Calculated properties

crystal  space group  functional  volume [Å³/atom]  observed
BaAgAs  P63/mmc  optB88-vdW  29  volume = 27.32 Å³/atom (diffraction)
cubic Laves phase Al2La  -  PET-OMAD-S (machine-learned potential)  22  -